DFT results

PBEsol predicts that the (100) surface of CsErSe4 in P4/nbm (6.1 Å film) (remark: not the ground state) has a maximum local spin moment of 2.643 μ_B.
LDA gives NaMnAs in P4/nmm a maximum local spin moment of 3.743 μ_B. Experiment gives it an ordered moment of 4.01 μB (powder, for Mn, 14 K, neutron diffraction).
r2SCAN gives the neutral O vacancy (V_O) (site 4 of 5) in a sheet of Nb2O5 (28 atoms/cell) a maximum local spin moment of 0.786 μ_B.
r2SCAN predicts that an Al substitutional on Cd (Al_Cd) in a sheet of CdI2 (doped with 25% aluminum, biaxially strained in-plane by +2.25%) has a maximum local spin moment of 0.287 μ_B.
vdW-DF2 gives LiCo2O4 in P2/m a maximum local spin moment of 0.465 μ_B.
r2SCAN predicts that a C substitutional on N (C_N) (site 1 of 3) in Sc4AlInN6 in C2 (1/24 substitution) has a maximum local spin moment of 0.291 μ_B.
PBEsol predicts that O3-type NaCrS2(11-20) (3.5 Å thick film) has a maximum local spin moment of 2.797 μ_B.